Calculated properties

Q: What does SevenNet-0 (machine-learned potential) give for a neutral U monovacancy (VU) in α-UO3 in P-3m1, #164 (36-atom cell, O-rich growth conditions)?
A: The ΔEf is 6.67 eV.

Q: What does revTPSS give for AuAgMg2O4 in Cmmm, #65 (remark: doubtful: it includes the strain energy of another functional's geometry)?
A: The E_form is -1.33 eV/atom.

Q: What does DFT-HSE06 give for substitutional Ge on the P site (Ge_P) in VCsP2S7 in C2, #5 (1 out of 6)?
A: The unit cell dimension a is 8.686 angstrom, the lattice parameter b is 9.731 angstrom, the length of lattice vector c is 7.157 angstrom, the average distance from the dopant site to its 4 nearest neighbors is 2.213 angstrom and the relative variation of the volume per atom is 0.596 %.

Q: What does HSE12 give for a sheet of InGa5Se2S4 in Cm (2 layers) (remark: doubtful)?
A: The ionization potential (IP) is 6.71 eV.

Task: estimate the DFT-r2SCAN result for Pd3B2 in R-3c, #167.
Answer: elastic modulus C33 218.5 GPa, elastic modulus C44 106.0 GPa, Hill-averaged Poisson ratio 0.358, vL (polycrystal) 5.351 km/s, transverse elastic wave velocity in the polycrystal 2.514 km/s and Debye temperature from elastic constants 368.9 K

Task: estimate the DFT-r2SCAN result for a neutral Ga monovacancy (VGa) (site 2 of 8) in Ga8As7Sb in Pm, #6 (32-site supercell, all Δμ = 0 relative to the elemental phases).
Answer: ΔEf 3.21 eV

Q: What does DFT-PBEsol give for substitutional Be on the Co site (BeCo) in CoPdO2 delafossite (1 out of 7)?
A: The mean density of states in a window of roughly ±0.4 eV centred on EF is 0.523 states/eV per atom.

Q: What does HISS give for a (010) slab of AlSc2Y3N6 in C2/m, #12 (slab thickness = 4.9 Å)?
A: The computed bandgap is 0.92 eV.

Task: estimate the DFT-HSE06 result for ZrHfSi2Se8 in I-4, #82.
Answer: V/N 21.7 Å3/atom

Q: What does r2SCAN+rVV10 give for Co4Ir5 in I4/mmm, #139 (remark: not the ground state)?
A: The net spin moment is 1.00 μB/atom.

Task: estimate the DFT-r2SCAN result for a (110) slab of CoRh4 in I4/m, #87 (slab thickness = 4.2 Å).
Answer: surface formation energy 2.54 J/m^2

Q: What does PBEsol+DMFT give for Mn2N in P-31m, #162?
A: The largest long-lived d-shell local moment in the paramagnetic state is 1.667 μB and the maximum equal-time d-shell moment is 2.547 μB.

Task: estimate the r2SCAN+rVV10 result for a (110) slab of Sn4In2NiSc2 in Cmmm, #65 (slab thickness = 12.4 Å).
Answer: workfunction 4.15 eV

Task: estimate the DFT-r2SCAN result for AlCo3Si5 in C2/c, #15.
Answer: mean density of states in a window of roughly ±0.4 eV centred on EF 0.455 states/eV per atom

Task: estimate the r2SCAN+rVV10+SOC result for substitutional Zr on the Ta site (ZrTa) (site 3 of 3) in WTa3O6 in R3, #146 (1 out of 12) (remark: doubtful: the cells may differ in a second way, such as a distortion that only some of them made, so their differences needn't come from the stated change).
Answer: mean density of states in a window of roughly ±0.4 eV centred on EF 0.318 states/eV per atom

Task: estimate the DFT-r2SCAN result for a neutral Zn monovacancy (VZn) in ZnCuLuAs2 in P3m1, #156 (30-atom supercell).
Answer: mean density of states in a window of roughly ±0.4 eV centred on EF 0.204 states/eV per atom

Task: estimate the SevenNet-l3i5 (machine-learned potential) result for a neutral I interstitial (I_i) in CsGeO6I in P312, #149 (27-site supercell, all Δμ = 0 relative to the elemental phases).
Answer: ΔEf 1.07 eV

Q: What does DFT-HSE06 give for substitutional W on the Ta site (WTa) in TaK3Se2Po2 in Fmm2, #42 (1 out of 4)?
A: The computed energy of the lowest unoccupied state relative to the highest occupied state is 0.993 eV, the total spin magnetic moment of the cell is 1 μB and the maximum site-projected spin moment is 0.738 μB.

Q: What does r2SCAN+D3(BJ) give for a sheet of Pt2TiTa2Se10 in Cm, #8 (2 ML)?
A: The mean density of states in a window of roughly ±0.2 eV centred on EF is 0.266 states/eV per atom.

Q: What does AM05 give for a neutral Zr monovacancy (VZr) in Pd2ZrSi2 in I4/mmm, #139 (25-site supercell, all Δμ = 0 relative to the elemental phases) (remark: doubtful: it includes the strain energy of another functional's geometry)?
A: The ΔEf is 3.82 eV.

Task: estimate the DFT (LDA) result for GaAg2Ca3 in P4/mmm, #123.
Answer: elastic modulus C33 67.01 GPa, elastic modulus C44 32.84 GPa and Hill-averaged Poisson ratio 0.309

Task: estimate the DFT-PBEsol result for Mg2Co3Ga in P63/mmc (remark: without LO-TO splitting).
Answer: maximum zone-center phonon frequency (no LO-TO splitting) 328 cm-1

Task: estimate the DFT-PBEsol result for a neutral Ta monovacancy (VTa) (4-fold site) in Ta4SiC2 in Cmcm, #63 (42-site supercell, all Δμ = 0 relative to the elemental phases).
Answer: ΔEf 4.05 eV

Task: estimate the DFT-PBEsol result for Sn2GeTe4 in C2/m, #12.
Answer: V/N 30.1 Å3/atom

Q: What does PET-OMat-S (machine-learned potential) give for YbCuAs2 in P4/nmm?
A: The V/N is 18.3 Å3/atom.
In experiments on YbCuAs2 (P4/nmm), the volume is 17.98 Å³/atom (diffraction).

Q: What does DFT-PBEsol give for substitutional Ge on the As site (GeAs) (site 3 of 4) in Al3Ga4As4Sb3 in P1, #1 (1 out of 8)?
A: The substitution energy E_sub is 1.02 eV.

Task: estimate the DFT-PBEsol result for a (0001) slab of NpCl3 in P63/m, #176 (slab thickness = 10.5 Å).
Answer: net spin moment 1.00 μB/atom

Task: estimate the TM result for BiRhBr6 in C2.
Answer: computed bandgap 1.41 eV

Q: What does optB88-vdW give for a (001) slab of Al2PdPt8 in C2/m, #12 (slab thickness = 11.9 Å)?
A: The mean density of states in a window of roughly ±0.2 eV centred on EF is 0.833 states/eV per atom.

Task: estimate the DFT-PBEsol result for a neutral B vacancy in TaMnB4 in P6/mmm (48-atom cell, from the pure elements) (remark: doubtful).
Answer: ΔEf 0.51 eV

Q: What does DFT-HSE06 give for Sn2RbKSO2 in C2/m, #12?
A: The mean interatomic distance between oxygen and its 2 nearest neighbouring atoms is 2.042 angstrom and the mean interatomic distance between sulfur and its 2 nearest neighbouring atoms is 2.584 angstrom.

Q: What does PET-MAD-S 1.6+D3(BJ) (machine-learned potential) give for InAl4AsPSb3 in Cm?
A: The vL (polycrystal) is 4.795 km/s, the transverse elastic wave velocity in the polycrystal is 2.675 km/s and the Debye temperature from elastic constants is 297.3 K.